First-principles data

| compound | space group | theory | remark | result | experiment |
|---|---|---|---|---|---|
| NaGdCu2F8 | I422 | r²SCAN+U | - | computed minimum direct band gap 3.85 eV | - |
| Ba4CaCu2O6(CO3) | Amm2 | DFT-HSE06 | Its Cu is formally divalent, but has no moment here. Opposed spins weren't tried, and may lie lower and have a far wider gap, so this state and its values may be false | computed minimum direct band gap 2.38 eV; computed electronic band gap E<sub>g</sub> with SOC included 2.09 eV | - |
| K<sub>2</sub>NpS<sub>4</sub>Sr | #10 | DFT-HSE06 | - | computed minimum direct band gap 2.65 eV | - |
| CLi<sub>2</sub>MnO<sub>7</sub>P | #11 | r²SCAN+U | - | computed minimum direct band gap 1.47 eV | - |
| AlF<sub>4</sub>In | #140 | DFT-HSE06 | - | computed minimum direct band gap 4.05 eV; computed electronic band gap E<sub>g</sub> with SOC included 3.70 eV | - |
| BrCd<sub>3</sub>I<sub>2</sub>P | #6 | DFT-HSE06 | - | computed minimum direct band gap 2.19 eV; computed electronic band gap E<sub>g</sub> with SOC included 2.12 eV; computed minimum vertical band gap in the presence of SOC 2.12 eV | - |
| Cu<sub>2</sub>F<sub>7</sub>Li<sub>3</sub> | #36 | DFT-HSE06 | - | computed minimum direct band gap 4.61 eV | - |
| C<sub>12</sub>H<sub>20</sub>CoN<sub>2</sub>O<sub>12</sub> | #2 | DFT-HSE06 | - | computed minimum direct band gap 3.29 eV | - |
| Cu<sub>3</sub>Ga<sub>3</sub>Se<sub>8</sub>Si | #81 | DFT-HSE06 | - | computed minimum direct band gap 1.98 eV; computed electronic band gap E<sub>g</sub> with SOC included 1.94 eV | - |
| UCl3·6H2O | P2/c | r²SCAN+rVV10 | - | computed minimum direct band gap 1.49 eV; computed electronic band gap E<sub>g</sub> with SOC included 1.24 eV | - |
| Ba<sub>6</sub>Fe<sub>4</sub>La<sub>2</sub>O<sub>15</sub> | #9 | DFT-HSE06 | - | computed minimum direct band gap 3.87 eV | - |
| F<sub>4</sub>O<sub>2</sub>Rb<sub>2</sub>Ru | #12 | DFT-HSE06 | - | computed minimum direct band gap 3.13 eV; computed electronic band gap E<sub>g</sub> with SOC included 3.12 eV | - |
| AgF<sub>6</sub>V | #12 | DFT-HSE06 | - | computed minimum direct band gap 2.17 eV; computed electronic band gap E<sub>g</sub> with SOC included 2.11 eV | - |
| Ba<sub>3</sub>Lu<sub>4</sub>O<sub>9</sub> | #146 | GW (G0W0@r²SCAN) | - | computed minimum direct band gap 5.47 eV; quasiparticle weight at the valence band maximum 0.77; CBM quasiparticle weight Z 0.84; computed electronic band gap E<sub>g</sub> with SOC included 5.29 eV; computed minimum vertical band gap in the presence of SOC 5.29 eV | band gap = 5.64 eV (powder, diffuse reflectance) |
| LiO<sub>6</sub>Si<sub>2</sub>V | #14 | DFT-HSE06 | - | computed minimum direct band gap 3.42 eV | - |
| La<sub>2</sub>O<sub>9</sub>Ti<sub>3</sub> | #2 | DFT-HSE06 | - | computed minimum direct band gap 4.25 eV; computed electronic band gap E<sub>g</sub> with SOC included 4.24 eV | - |